When the formation of the neutral complex [Sn(SO₄)(H₂O)₃] from [Sn(H₂O)₅]²⁺ and SO₄²⁻ with release of 2 H₂O in aqueous solution (ligand, in any protonation state: sulfate) is calculated with LC-ωPBE-D3(BJ)/SMD//B3LYP-D4 with no outer waters (remark: the same calculation in ωB97M-V/SMD missed its lab check; the method's mean absolute error on like measurements is 8.8 log units), the log10 of the binding constant at 25 °C is 15.5.
When (H₂)_i in a-GaZnO (Ga:Zn = 1:1) (void-adjacent site average, EF = E_CBM, vs. H₂(g)) is calculated with r2SCAN (remark: a learned potential made the glass; not checked against measurements), the formation energy (charge 0, where H2 stays whole) is 0.12 eV.
We ran r2SCAN+rVV10//rev-vdW-DF2 on the reaction IrCp(CO)2* → Ir(CO)2* + (Cp)* on Si-terminated IrSi(011) (axes b < a < c) (remark: this method puts whole depositions too far uphill) and found that its reaction energy (each species adsorbed separately) is -1.03 eV.
We ran scalar-relativistic CCSD(T) on an isolated pair of neutral O and Cd atoms (lowest electronic state found, relative to the separate atoms) (remark: not checked against measurements) and found that its interaction energy (0.5 Å apart) is 780.3 eV, its interaction energy (0.6 Å apart) is 428.1 eV, its interaction energy (0.7 Å apart) is 245.5 eV, its interaction energy (0.8 Å apart) is 146.7 eV, its interaction energy (0.9 Å apart) is 89.82 eV and its interaction energy (1 Å apart) is 55.35 eV.
When the band of the free N-H stretch of weakly hydrogen-bonded NH2 bonded to Si (one mode per cell) at the reacting site after the step N-HfCl3* + NH3 → N-HfCl2(NH2)* + HCl (earlier: HfCl4 binds at N-H and loses Cl as HCl) on β-Si₃N₄(0001) with 6.0 NH₂/nm² and 6.0 NH/nm² (computational cell 1.5 nm² in area) is calculated with rev-vdW-DF2 (remark: such values missed their lab check in r2SCAN+rVV10; the product may have lower forms), the harmonic wavenumber is 3444 cm-1.
We ran DD-RSH-CAM on Clᵢ in γ-InSe (R3m, rhombohedral) (remark: a lower state may be missing; this method missed its lab check) and found that its highest stable charge is 1 e and its lowest stable charge is -1 e.
We ran HSE06 on r2SCAN geometries on an O atom (neighbours Ga at 1.88 Å (which has 4 O), Ga at 2.00 Å (4 O), Ga at 2.01 Å (4 O); 1.76 Å from the defect) at an O vacancy holding one H (charge 0; as H on metal; the missing O was bonded to 3 Ga; nearest metals Ga at 1.7 Å, Ga at 1.9 Å, Ga at 2.2 Å, In at 3.1 Å and Ga at 3.4 Å) in amorphous In-Ga oxide (In:Ga = 1:5) (remark: not checked against measurements; a learned potential made the glass; this form is never the stable one in HSE06) and found that its isotropic ¹⁷O hyperfine coupling is -105 MHz, its principal ¹⁷O hyperfine value (smallest in size) is -91.0 MHz, its principal ¹⁷O hyperfine value (middle in size) is -92.0 MHz and its principal ¹⁷O hyperfine value (largest in size) is -131 MHz.
We ran r2SCAN on Os on W's site at the coherent twin boundary on (112) in W (Im-3m) (remark: not checked against measurements) and found that its segregation energy (on the site nearest the fault plane, negative if bound) is -0.458 eV and its segregation energy (on the lowest site near the fault, negative if bound) is -0.545 eV.
When gaseous SeOF2 (name: difluorooxoselenium) is calculated with ωB97M-V//ωB97X-D3(BJ), the Se 4p share of the extra electron's orbital in the relaxed anion is 57 %, the O 2p share of the extra electron's orbital in the relaxed anion is 31 %, the F 2p share of the extra electron's orbital in the relaxed anion is 10 % and the root-mean-square radius of the extra electron's orbital in the relaxed anion is 1.5 Å.
We ran ωB97X-D3(BJ) on the gas-phase abstraction Ru(EtCp)(dmpd) + CH3 → Ru(cyclo[C(CHCH3)CHCHCHCH])(dmpd) + CH4 (dmpd: 2,4-dimethylpentadienyl) and found that its C-H distance (reacting bond in the first reactant) is 1.10 Å, its C-H Mayer bond order (reacting bond in the first reactant) is 0.94, its Hirshfeld charge on the Ru in the first reactant is 0.34 e and its Hirshfeld charge on the C at the reaction site in the first reactant is -0.07 e.
When the gas-phase oxidative addition Ru(CH2CHCHCH2)(CO)2 + SiH2Cl2 → Ru(CH2CHCHCH2)(SiH2Cl)Cl(CO)2 is calculated with PW6B95-D3(BJ)//ωB97X-D3(BJ) (remark: the same calculation in ωB97M-V missed its lab check on transition metals' reaction enthalpies), the reaction enthalpy at 298 K is -51.8 kJ/mol.
We ran HSE06-D3//r2SCAN+rVV10 on phenol adsorbed on amorphous Al2O3 with 7.2 OH per nm² (molecular adsorbate, areal density 0.90 nm⁻²) (remark: not checked against measurements; one small patch, and a learned potential made the glass; the surface is metastable, as it has a lower form) and found that its adsorption energy (negative if bound) is -1.24 eV.
We ran ωB97M-V with measured sublimation enthalpies on the reaction MoOCl4(g) + 1/2 (CH3)3CNH2(g) → Mo(s) + 1/2 CH3CN(g) + CO(g) + 4 HCl(g) (remark: this method missed its lab check) and found that its reaction enthalpy at 298 K is 1.23 eV.
When CHCHCCHCHC adsorbed on Ru(10-11) is calculated with rev-vdW-DF2 (remark: this method missed its lab check), the formation energy (against CH4(g) and H2(g)) is 4.17 eV.
We ran r2SCAN+rVV10 on polar orthorhombic (Pca21) HfO2 with Yb on 6.25% of the cation sites and compensating vacancies on 1.56% of the O sites (stress-free, one quasi-random Hf30Yb2O63 cell, uniform polarization reversal through the tetragonal structure) (remark: not checked against measurements; the tetragonal structure is distorted) and found that its switching barrier is 65.6 meV per formula unit, its energy of the reversed state relative to the start, with the dopants left in place is 12.9 meV per formula unit and its spontaneous polarization (half the charge switched along c) is 49.7 μC/cm².
When cubic SiC (3C, F-43m) with 3.12% of the carbon atoms replaced by tellurium (1.5×10²¹ cm⁻³) (periodic dopants in charge state q = 0, undoped lattice parameters from r2SCAN, w/o SOC) is calculated with HSE06 on r2SCAN geometries (remark: this method missed its lab check; the mass is rough, as the band is strongly mixed), the optical effective mass of the electrons is 0.386 m_e and the unscreened plasma energy is 3.29 eV.
When one Sb interstitial in FSG (SiOF) with 7% F (q = +3 e, Fermi level in mid-gap, arithmetic mean over the global-minimum sites of the cells) is calculated with PBEsol on r2SCAN geometries (remark: not checked against measurements; the glass is a bond-switching model), the solution energy (against bulk Sb) is 7.66 eV and the solution energy (against a free Sb atom) is 4.56 eV.
When dissociation of adsorbed SiCl₃CH₂CHCH₂ into SiCl₂CH₂CHCH₂* and Cl* on Si-terminated NiSi₂(111) is calculated with rev-vdW-DF2, the Si-Cl distance in the transition state (breaking bond) is 2.31 Å, the magnitude of the transition state's imaginary frequency (rigid slab) is 121 cm-1, the net Bader charge on the adsorbate in the transition state is -1.40 e and the zero-point correction to the forward barrier is -0.04 eV.
We ran r2SCAN with semicore states on an O atom (bonded to 2 In and 2 Zn at 2.04 to 2.27 Å) in amorphous indium-zinc oxide (1:1 In:Zn) (defect-free, melt-quenched sample 4) (remark: such values missed their lab check; a learned potential made the glass) and found that its quadrupole coupling C_Q of ¹⁷O is -1.84 MHz.
In experiments on ScZn12 (I4/mmm), a = 8.814, c = 5.14 Å (diffraction). When ScZn₁₂ (I4/mmm, tetragonal) is calculated with r2SCAN, the lattice constant a is 8.661 Å and the lattice constant c is 5.088 Å.
We ran r2SCAN-D4//PBE0-D3(BJ) on the gas-phase reaction TiCp(NMe2)3 + HF → TiCpF(NMe2)2 + HNMe2 (remark: not checked against measurements) and found that its reaction enthalpy at 298 K is -117.4 kJ/mol.
We ran rev-vdW-DF2 on Br* + NH₃* → HBr* + NH₂* on Si-terminated TaSi₂(101̄2) and found that its N-H distance in the transition state (breaking bond) is 1.74 Å, its H-Br distance in the transition state (forming bond) is 1.51 Å, its magnitude of the transition state's imaginary frequency (rigid slab) is 208 cm-1, its net Bader charge on the adsorbate in the transition state is -0.73 e and its zero-point correction to the forward barrier is -0.18 eV.
We ran r2SCAN ΔSCF on HSE06 geometries on the mean line of the regular Ga atoms inside the amorphous InGaZnO4 in a stack of non-crystalline SiO₂ layer over a non-crystalline InGaZnO₄ underlayer (remark: one small model of the interface) and found that its difference of the Ga 2p binding energy from that of gaseous GaCl3 (the solid's counted from the valence band maximum of amorphous InGaZnO4, and the gas's from the vacuum level) is -10.38 eV.
We ran LAK ΔSCF on r2SCAN geometries on the nearest metal to an H on metal at an O vacancy holding two H (charge +2) in amorphous-phase Ga₂O₃ (remark: not checked against measurements; a learned potential made the glass; without the cell's charged background, about 0.2 eV higher per unit of positive charge) and found that its core-level Ga 2p binding-energy shift (relative to its element's mean in the defect-free film, mean over 4 sites where that is Ga) is 0.35 eV, its core-level Ga 2p binding-energy shift (relative to its element's mean in the defect-free film, lowest of 4 sites where that is Ga) is -0.06 eV and its core-level Ga 2p binding-energy shift (relative to its element's mean in the defect-free film, highest of 4 sites where that is Ga) is 0.65 eV.